First-principles data

Calculations on monoclinic TaW₂S₄ (tantalum tungsten sulfide) (C2/m, No. 12) with GGA-PBEsol yield an E_form of -0.7 eV per atom.
Calculations on NbTi3Sb2P2 (P3m1) (-1.5% uniaxial strain along [0001]) with GGA-PBEsol (remark: without LO-TO splitting) yield a top zone-centre optical mode of 431 cm⁻¹.
Calculations on cubic intermetallic Pt₃AuAl₈ (Pm3̄m, No. 221) with rev-vdW-DF2 (remark: without LO-TO splitting) yield a top zone-centre optical mode of 323 cm⁻¹.
With SCAN+rVV10, we obtain for tetragonal BaSr₂InO (barium strontium indium oxide) (P4/mmm, No. 123) a density of states within about 0.4 eV of the Fermi energy of 0.652 states/eV per atom.
Calculations on rhombohedral Zn₂STe (R3m, No. 160) (strained +5.4% in shear between [0001] and [11̄00]) with Stillinger-Weber (force field) yield a strain energy per atom of 5.801 meV/atom and a τ of 1.419 GPa.
Calculations on rhombohedral TiRuO₃ (titanium ruthenium oxide) (R3̄, No. 148) with vdW-DF2 yield a computed band gap of 0.3 eV.
Calculations on rhombohedral Rb₃NbSeTe₃ (R3m, No. 160) (-2.4% (0001) biaxial strain) with PET-MAD-S 1.6 (machine-learned potential) yield a strain energy per atom of 3.229 meV/atom and a mean biaxial stress (tension positive) of -0.502 GPa.
With PET-OMAD-S (machine-learned potential), we obtain for monoclinic intermetallic CaLa₃Pd₂Zn₄ (C2, No. 5) an arithmetic mean of the Voigt and Reuss shear moduli of 20.30 GPa, a modulus of elasticity (Hill average) of 54.99 GPa, an ω_max(Γ) of the simulation cell of 242.7 cm⁻¹, a mixing energy relative to Ca₂PdZn₂ and La₂PdZn₂ in the Immm structure of 14.94 meV/atom, a Hill-averaged Poisson ratio of 0.354 and a longitudinal wave speed c_L in a polycrystal of 3.570 km s⁻¹.
Calculations on hexagonal KCdP (potassium cadmium phosphide) (P6̄m2, No. 187) with HLE16 yield a conduction-band effective mass of 0.12 m0.
With r2SCAN+rVV10, we obtain for hexagonal WVTe₄ (tungsten vanadium telluride) (P6̄m2, No. 187) a total magnetic moment per atom of 0.2 Bohr magnetons per atom.
With SCAN+rVV10, we obtain for monoclinic CaY₂F₈ (calcium yttrium fluoride) (C2/m, No. 12) (remark: doubtful: it relaxed to a cell whose proportions differ from the given one's by over 8%) a volume per atom of 15 A^3/atom.
Calculations on triclinic AgMnAlTe₃ (silver manganese aluminum telluride) (P1, No. 1) with SevenNet-l3i5 (machine-learned potential) yield a volume per atom of 31 A^3/atom.
With B3LYP, we obtain for Sr5Mg3Ge4 (P-43m) a computed band gap of 1.4 eV.
With PET-MAD-S 1.6 (machine-learned potential), we obtain for rhombohedral InGa₃Sb₂As₂ (R3m, No. 160) a bulk modulus of 54 GPa.
With rev-vdW-DF2, we obtain for CsLiSnBr4Cl2 (C2) a conduction-band effective mass of 0.83 m0.
With PET-MAD-S 1.6 (machine-learned potential), we obtain for tetragonal LiCuGa₂Se₄ (lithium copper gallium selenide) (I4̄, No. 82) an E_form of -0.8 eV per atom.
Calculations on tetragonal intermetallic ZrTiZn (P4/nmm, No. 129) with MACE-MPA-0 (machine-learned potential) yield a bulk modulus of 92 GPa.
Calculations on ZrOHI (R-3m) (at 4 GPa) with r2SCAN+D3(BJ) yield a computed smallest direct gap of 2.590 eV.
With MACE-MPA-0+D3(BJ) (machine-learned potential), we obtain for monoclinic Cu₂HgIn₂Se₅ (copper mercury indium selenide) (Cm, No. 8) an E_form of -0.4 eV per atom.
Calculations on HfPtNiZn (F-43m) (-1% biaxial strain in the (111) plane) with PET-OMat-S (machine-learned potential) yield a strain energy per atom of 1.555 meV/atom and a mean biaxial stress (tension positive) of -1.435 GPa.
Calculations on monoclinic Si (C2/m, No. 12) with SCC-DFTB (tight binding) yield a computed smallest direct gap of 1.144 eV. Experimentally, Si (phase not stated) has a smallest direct gap of 3.4 eV (4.2 K, at Γ point).
Calculations on orthorhombic intermetallic Sc₅Cr (Cmmm, No. 65) with GGA-PBEsol (remark: not the ground state) yield a volume per atom of 22 A^3/atom.
With BEEF-vdW, we obtain for trigonal CsMgSbBr₆ (P312, No. 149) (6 GPa) (remark: without LO-TO splitting) a top zone-centre optical mode of 283 cm⁻¹.
With PET-MAD-S 1.6+D3(BJ) (machine-learned potential), we obtain for LaCuO2 (P63/mmc) a min. optical phonon freq. at Γ (imag. as negative) of 29.89 cm⁻¹, a κ_l,avg (300 K) of 11.77 W/(m K), a κ_L (⊥ c, 300 K) of 10.71 W/(m K), a κ_L,c(300 K) of 13.89 W/(m K) and a κ_l,avg (300 K, no isotope scattering) of 11.81 W/(m K).
Calculations on Zr4WCr (P4/mmm) with GGA-PBEsol yield an E_form of 0.2 eV per atom.
With PET-MAD-S 1.6 (machine-learned potential), we obtain for tetragonal intermetallic HfCu₂Zn (P4/mmm, No. 123) (remark: without LO-TO splitting) a top zone-centre optical mode of 197 cm⁻¹.
Calculations on scheelite-type CaMoO₄ (I4₁/a, No. 88) with GGA-PBEsol yield a bulk modulus of 82 GPa. Experiment gives it a bulk modulus of 83 GPa.
Calculations on monoclinic ZnV₂O₆ (zinc vanadium oxide) (C2, No. 5) (strained +1.8% in shear between [010] and [001]) with GGA-PBEsol (remark: without LO-TO splitting) yield a top zone-centre optical mode of 985 cm⁻¹. Experiment gives unstrained ZnV2O6 (C2/m) a highest zone-centre phonon of 914 cm⁻¹ (powder, Raman).
With GGA-PBEsol, we obtain for CdHgS2 (R3m) (at 6 GPa) (remark: without LO-TO splitting) a top zone-centre optical mode of 329 cm⁻¹.
With r²SCAN, we obtain for rock-salt InP (Fm3̄m, No. 225) (ε_[111] = -1.5%, uniaxial) a unit cell dimension a of 5.485 Å, a theoretical density of 5.870 g/cm³, an average nearest-neighbor distance ⟨d_NN⟩ of 2.743 Å, a distance from indium to the closest atom in its first coordination shell of 2.743 Å, a d_max from In to its first coordination shell of 2.743 Å and a mean transverse strain ε_trans of 0.458 %. In experiments on unstrained InP (cubic -43m, F-43m), the density is 4787 kg/m³, or 4.787 g/cm³.
Calculations on rhombohedral Sc₂CdO₄ (scandium cadmium oxide) (R3m, No. 160) with r2SCAN+D3(BJ)-ATM yield a static ε_r of 18.
Calculations on AlPd3 (R-3m) with r²SCAN yield a density of states within about 0.4 eV of the Fermi energy of 0.708 states/eV per atom and an ω_max(Γ) of the simulation cell of 245.7 cm⁻¹.